Task: estimate the PET-MAD-S 1.6 (machine-learned potential) result for Au3BiTe4 (space group I4/mmm).
Answer: elastic stiffness c44 18.62 GPa, Hill-averaged Poisson ratio 0.319, v_L (polycrystal) 3.072 km/s, polycrystalline shear wave velocity 1.583 km/s and θ_D from the mean sound velocity 176.7 K

Q: What does PET-OMat-S (machine-learned potential) give for Zr4CrN5 (space group R-3m) (under uniaxial strain of +2.4% in the [0001] direction)?
A: The strain energy E_s is 5.295 meV per atom and the uniaxial tensile stress (negative in compression) is 6.351 GPa.

Q: What does PBEsol give for Cd4SnSe2Te3 (space group R3m)?
A: The D(E) averaged from about 0.2 eV below to about 0.2 eV above E_F is 0.145 states/eV per atom.

Task: estimate the r²SCAN result for Ge3Bi2Te6 (space group R3m) (at 6 GPa).
Answer: D(E) averaged from about 0.4 eV below to about 0.4 eV above E_F 0.249 states/eV per atom

Q: What does HSE12s give for TiZnGa (space group P63/mmc)?
A: The theoretical band gap is 0.00 eV.

Task: estimate the SevenNet-0 (machine-learned potential) result for ordered Cd0.8Hg0.2O (space group C2/m) (remark: without LO-TO splitting).
Answer: top zone-centre optical mode 367 cm⁻¹

Q: What does B1WC give for Ba2SnTe3 (space group C2/c) (+1.5% (001) biaxial strain)?
A: The theoretical smallest valence-to-conduction band gap at the same k-point is 2.568 eV.

Task: estimate the r²SCAN result for ordered Hf0.5Zr0.5SnO4 (space group Pm) (remark: doubtful).
Answer: hole eff. mass (directional harmonic avg.) 4.870 m_0

Task: estimate the N12-SX result for HgTa2O6 (space group P42/mnm).
Answer: theoretical smallest valence-to-conduction band gap at the same k-point 3.954 eV

Task: estimate the r²SCAN result for K2Sc2Bi2S (space group I4/mmm).
Answer: theoretical band gap 0.00 eV

Q: What does TPSSh give for CaBi2TiO6 (space group R3) (external pressure of 8 GPa)?
A: The theoretical band gap is 3.73 eV.

Q: What does PBEsol give for BaSrPCl (space group R3m)?
A: The bulk modulus B is 32 GPa.

Task: estimate the SOGGA result for ordered Hg0.4Cd0.6Te (space group R3m) (+2% (11-20) biaxial strain).
Answer: volume per atom 34.7 A^3/atom

Task: estimate the HSE12s result for ordered Hf0.5Zr0.5Pt6In (space group I4/mmm) (+1.5% (110) biaxial strain).
Answer: theoretical band gap 0.00 eV

Q: What does HSE06 give for Sn4Se3SC4N4F4 (space group Pm) (-1.5% (001) biaxial strain)?
A: The theoretical band gap is 3.35 eV.

Q: What does PBEsol give for FePt4PdP (space group P4/mmm)?
A: The length of lattice vector a is 3.886 Å, the c is 6.770 Å, the density is 15.81 g cm⁻³ and the mean nearest-neighbor separation is 2.515 Å.

Task: estimate the r²SCAN result for Li2ThN2 (space group P-3m1).
Answer: volume per atom 13.0 A^3/atom
In the lab, Li2ThN2 (P-3) shows a volume of 13.11 Å³/atom (diffraction).

Task: estimate the MACE-MPA-0 (machine-learned potential) result for Nb8Ti3AlMo4 (space group Pm-3m).
Answer: lowest zone-centre optic mode frequency (negative when imaginary) 113.8 cm⁻¹

Q: What does LDA give for Cd4Bi2O (space group I4/mmm) (remark: doubtful: it includes the strain energy of another functional's geometry)?
A: The formation enthalpy is -0.16 eV per atom.

Task: estimate the LAK result for ordered Ta0.75Nb0.25 (space group Cmcm) (remark: doubtful: it includes the strain energy of another functional's geometry).
Answer: formation enthalpy 0.03 eV per atom

Q: What does HSE06 give for HfTaNbWSi2 (space group Amm2)?
A: The theoretical band gap is 0.00 eV.

Q: What does PBEsol give for MnPd4 (space group P-1)?
A: The volume per atom is 14.4 A^3/atom.

Q: What does r²SCAN give for BaAl2ZrO6 (space group P21/c) (+2.4% biaxial strain in the (001) plane)?
A: The theoretical smallest valence-to-conduction band gap at the same k-point is 4.696 eV.

Task: estimate the PBEsol result for AuNbN2 (space group R-3m).
Answer: lowest zone-centre optic mode frequency (negative when imaginary) 64.46 cm⁻¹

Task: estimate the mBEEF result for antiperovskite Ba3SnO (+3.6% (110) biaxial strain).
Answer: theoretical band gap 0.00 eV

Q: What does SevenNet-l3i5 (machine-learned potential) give for ordered HgGa1.5Al0.5In (space group Immm)?
A: The volume per atom is 23.2 A^3/atom.

Task: estimate the HSE06 result for Y4PdAu2Zn (space group R-3m) (under uniaxial strain of -2% in the [11-20] direction).
Answer: theoretical band gap 0.00 eV

Task: estimate the PET-OMat-S (machine-learned potential) result for W4PdGaS8 (space group F-43m).
Answer: formation enthalpy -0.48 eV per atom

Q: What does rev-vdW-DF2 give for LaHAt2 (space group R3m)?
A: The theoretical band gap is 2.59 eV.

Q: What does r²SCAN give for CrSeBr (space group C2/m) (remark: doubtful: it includes the strain energy of another functional's geometry)?
A: The formation enthalpy is -1.01 eV per atom.

Task: estimate the r²SCAN result for ordered InP0.5As0.25Sb0.25 (space group Pmm2).
Answer: polycrystalline shear wave velocity 2.372 km/s and θ_D from the mean sound velocity 257.5 K

Q: What does MACE-MPA-0 (machine-learned potential) give for Zn2LiGaSe4 (space group Amm2)?
A: The formation enthalpy is -0.78 eV per atom.